compound  symmetry  case  experiment  functional  remark  result
cadmium indium bismuth telluride CdInBiTe  #10  -  -  r2SCAN+rVV10  -  decomposition energy ΔE_d (compound minus competing phases) 86 meV atom⁻¹; N(E_F) 0.00 per eV per atom
magnesium oxide MgO  #216  -  MgO (Fm-3m): cohesive energy 1000 kJ/mol (enthalpy of atomization); MgO (periclase, Fm-3m): density 3.584 g/cm³ (single crystal, 298 K)  DFT (r2SCAN)  -  theoretical density 2.82 g/cm³; cohesion energy 5.10 eV atom⁻¹
Re3HSe4  C2/m  (001) surface  -  r2SCAN+rVV10  -  surface energy γ 0.46 J/m2
RbMnTe2  I-4m2  -  -  DFT (r2SCAN)  -  net magnetization 1.00 μB per atom
copper zinc phosphide CuZnP  #216  nonmagnetic calculation  -  r2SCAN+rVV10  -  bulk modulus K 110 GPa
LiAlV2S6  C2  (310) surface  -  r2SCAN+rVV10  may be polar  surface energy γ 0.22 J/m2
kagome FeSn  P6/mmm  (30-31) surface  FeSn (hexagonal kagome (alternating Fe3Sn and Sn2 layers), P6/mmm): work function 4.1 eV (film, (0001) face, secondary electron cut-off photoemission)  DFT (r2SCAN)  -  E_vac − E_F 4.29 eV
AgCuPdO2  I4/mmm  -  -  DFT (r2SCAN)  -  maximum local magnetic moment 0.33 μ_B; spontaneous magnetization 0.00 T; absolute value of the spin polarization at E_F 0.00 %; lowest energy among non-FM spin configurations, referenced to FM -10 meV per magnetic atom
lithium titanium oxide LiTiO2  #8  -  -  DFT (r2SCAN)  -  G 86 GPa; Young modulus 213 GPa
intermetallic Lu2MoFe3  #166  element: Mo  -  DFT (r2SCAN)  -  average screening-induced shift of the molybdenum 3d5/2 level -0.17 eV
intermetallic Lu2Fe9Ga  #187  -  -  r2SCAN with spin-orbit coupling, self-consistent  -  K (self-consistent r2SCAN+SOC) -1.78 MJ/m³; MCA energy per magnetic atom calculated self-consistently with r²SCAN -0.217 meV
osmium technetium telluride OsTcTe4  #14  u: 4.2, j: 0.1, double counting: fixed, kelvin: 600  -  PBEsol+DMFT at 600 K with U = 4.2 eV, J = 0.1 eV and a fixed double counting  -  share of the density of states projected onto magnetic ions at the poorer gap edge in dynamical mean-field theory (0 if there is no gap or a wide band sets it) 0.00 %
calcium palladium carbide CaPd5C3  #147  -  -  DFT (r2SCAN)  the magnetic order is undecided  maximum local magnetic moment 0.23 μ_B; spontaneous magnetization 0.03 T; absolute value of the spin polarization at E_F 25 %; lowest energy among non-FM spin configurations, referenced to FM 0.0 meV per magnetic atom
SrLa2CoO6  P21  -  -  r2SCAN+U  -  V/N 15.9 Å³/atom
ScSi3N5  Pna21  -  -  DFT (r2SCAN)  -  V/N 11.1 Å³/atom
Ac2MoO6  I41/acd  -  -  DFT (r2SCAN)  -  theoretical density 7.28 g/cm³; decomposition energy ΔE_d (compound minus competing phases) -98 meV atom⁻¹; cohesion energy 6.47 eV atom⁻¹
SiNBr  #29  (010)-oriented surface  -  r2SCAN+rVV10  -  surface energy γ 0.13 J/m2
intermetallic ScNb3Mn4Be4  #25  -  -  DFT (r2SCAN)  -  G 79 GPa; Young modulus 192 GPa
chromium ruthenium antimonide Cr2RuSb6  #139  -  -  r2SCAN+rVV10  -  theoretical density 7.47 g/cm³; decomposition energy ΔE_d (compound minus competing phases) 240 meV atom⁻¹; cohesion energy 3.36 eV atom⁻¹; N(E_F) 0.41 per eV per atom
lanthanum scandium silicide La2ScSi  #139  -  -  DFT (r2SCAN)  -  theoretical density 4.90 g/cm³; decomposition energy ΔE_d (compound minus competing phases) 26 meV atom⁻¹; cohesion energy 4.64 eV atom⁻¹; N(E_F) 0.85 per eV per atom
zinc tin antimonide ZnSn2Sb2  #74  (015)-oriented surface  -  r2SCAN+rVV10  -  E_vac − E_F 4.64 eV
cobalt silicide CoSi  #14  (011)-oriented surface, nonmagnetic calculation  CoSi (P213): work function 4.87 eV (polycrystal)  DFT (r2SCAN)  -  E_vac − E_F 4.82 eV
Co3B2  Cmc21  -  -  DFT (r2SCAN)  -  V/N 8.4 Å³/atom
MgMn3CoNi3  Pmmm  -  -  DFT (r2SCAN)  -  maximum local magnetic moment 3.54 μ_B; spontaneous magnetization 1.65 T; absolute value of the spin polarization at E_F 96 %; lowest energy among non-FM spin configurations, referenced to FM 53 meV per magnetic atom
aluminum molybdenum telluride Al2MoTe4  #12  -  -  r2SCAN+rVV10  -  formation energy per atom -0.39 eV atom⁻¹
Cs2EuO2  P-3m1  -  -  DFT (r2SCAN)  the magnetic order is undecided  maximum local magnetic moment 6.40 μ_B; spontaneous magnetization 0.51 T; absolute value of the spin polarization at E_F 86 %; lowest energy among non-FM spin configurations, referenced to FM 0.0 meV per magnetic atom
zinc aluminum antimonide Zn3AlSb3  #137  -  -  r2SCAN+rVV10  -  net magnetization 0.00 μB per atom
intermetallic Co2PtCu2  #65  -  -  DFT (r2SCAN)  -  theoretical density 12.10 g/cm³; decomposition energy ΔE_d (compound minus competing phases) 55 meV atom⁻¹; cohesion energy 4.65 eV atom⁻¹; N(E_F) 0.55 per eV per atom
molybdenum manganese carbide MoMn2C  #62  (021)-oriented surface  -  DFT (r2SCAN)  -  surface energy γ 2.07 J/m2
TiVO4(NO3)  Pmmn  -  -  r2SCAN+rVV10  -  formation energy per atom -1.97 eV atom⁻¹
Cu3O4  Fm-3m  -  -  SCAN  -  theoretical density 4.87 g/cm³; N(E_F) 0.26 per eV per atom
LaNi2O3(NO2)  P-1  -  -  r2SCAN+U  -  formation energy per atom -1.61 eV atom⁻¹